Calculated properties

Compound, Symmetry, Case, measured, Method, Remark, Result
monoclinic Mg2GeSiN4, "P2_1, no. 4", -, -, mBJ, -, computed largest eigenvalue gap in the neighborhood of the Fermi level 4.960 eV; computed gap between the highest occupied and lowest unoccupied levels 4.960 eV
monoclinic Mg3ZnF8, "C2/m, no. 12", "Na dopant on a Mg site (site 2 of 2), dopant: Na, 16.7%", -, mBJ, -, computed largest eigenvalue gap in the neighborhood of the Fermi level 8.979 eV; computed gap between the highest occupied and lowest unoccupied levels 0.041 eV
trigonal GaAl2N3, "P3m1, no. 156", "neutral Ga-on-Al antisite defect (site 3 of 4), 48 atoms/cell", "GaAl2N3 (alloy, P63mc): band gap = 4.87 eV (film, optical transmittance and reflectance)", SCAN, -, computed largest eigenvalue gap in the neighborhood of the Fermi level 3.330 eV; computed gap between the highest occupied and lowest unoccupied levels 3.330 eV
Mo2SSe3, P-3m1, "neutral S interstitial, 36-atom cell", -, GFN1-xTB (tight binding), doubtful: it relaxed to a cell whose proportions differ from the given one's by over 8%, computed largest eigenvalue gap in the neighborhood of the Fermi level 0.672 eV; computed gap between the highest occupied and lowest unoccupied levels 0.672 eV
orthorhombic Nb2O5, "Pmmn, no. 59", "Cl dopant on an O site (next to 3 Nb), dopant: Cl, 5%", undoped Nb2O5 (phase not stated): band gap = 3.4 eV (approximate), DFT-PBE, -, computed largest eigenvalue gap in the neighborhood of the Fermi level 2.069 eV; computed gap between the highest occupied and lowest unoccupied levels 0.000 eV
cadmium thiogallate (CdGa2S4), -, -, band gap = 3.44 eV, HSE06@PBE, -, computed largest eigenvalue gap in the neighborhood of the Fermi level 3.271 eV; computed gap between the highest occupied and lowest unoccupied levels 3.271 eV
monoclinic Ge9Si, "Cm, no. 8", "neutral Si-on-Ge antisite defect (site 2 of 9), 30 atoms/cell", -, DFT-HSE06, -, computed largest eigenvalue gap in the neighborhood of the Fermi level 1.046 eV; computed gap between the highest occupied and lowest unoccupied levels 1.046 eV
Mg3Zn4O7, R3m, "neutral Mg-on-Zn antisite (site 4 of 4), 42-atom cell", -, DFT-PBE, -, computed largest eigenvalue gap in the neighborhood of the Fermi level 1.348 eV; computed gap between the highest occupied and lowest unoccupied levels 1.348 eV
rhombohedral In2SeS, "R3m, no. 160", "As dopant on a S site, 1 out of 7", -, vdW-DF-cx, -, computed largest eigenvalue gap in the neighborhood of the Fermi level 0.209 eV; computed gap between the highest occupied and lowest unoccupied levels 0.000 eV
trigonal MgZnO2, "P3m1, no. 156", "neutral Mg vacancy, biaxial ε_∥ = +2% on (0001), 36 atoms/cell", "Mg0.5Zn0.5O (alloy): band gap = 4.5 eV (film, metastable solid solution)", DFT-PBE, -, computed largest eigenvalue gap in the neighborhood of the Fermi level 2.010 eV; computed gap between the highest occupied and lowest unoccupied levels 0.000 eV
stishovite (SiO2), "P4_2/mnm, no. 136", -, "optical gap = 8.75 eV (single crystal, 290 K, optical absorption threshold)", HSE06@PBE, -, computed largest eigenvalue gap in the neighborhood of the Fermi level 7.701 eV; computed gap between the highest occupied and lowest unoccupied levels 7.701 eV
rhombohedral LaYAl2O6, "R32, no. 155", -, -, DFT-PBEsol, -, computed largest eigenvalue gap in the neighborhood of the Fermi level 4.505 eV; computed gap between the highest occupied and lowest unoccupied levels 4.505 eV
trigonal Mg4S2SeTe, "P3m1, no. 156", -, -, r2SCAN+D3(BJ), -, computed largest eigenvalue gap in the neighborhood of the Fermi level 1.880 eV; computed gap between the highest occupied and lowest unoccupied levels 1.880 eV
trigonal AlBN2, "P3m1, no. 156", "neutral interstitial H atom, biaxial ε_∥ = -1% on (0001), 36 atoms/cell", -, PBE0@PBE, doubtful, computed largest eigenvalue gap in the neighborhood of the Fermi level 2.409 eV
monoclinic Cu2GaAlO4, "P2/m, no. 10", "neutral O self-interstitial, 32 atoms/cell", "undoped CuAl0.5Ga0.5O2 (alloy, R-3m): band gap = 2.84 eV (optical absorption)", DFT-PBE, -, computed largest eigenvalue gap in the neighborhood of the Fermi level 0.452 eV; computed gap between the highest occupied and lowest unoccupied levels 0.293 eV
trigonal WMoSe3Te, "P3m1, no. 156", "Nb dopant on a W site, 1 out of 4", -, r2SCAN+D3(BJ), "doubtful: the moment doesn't fit the electron count, so bands are partly filled on this k-mesh", computed largest eigenvalue gap in the neighborhood of the Fermi level 0.280 eV; computed gap between the highest occupied and lowest unoccupied levels 0.000 eV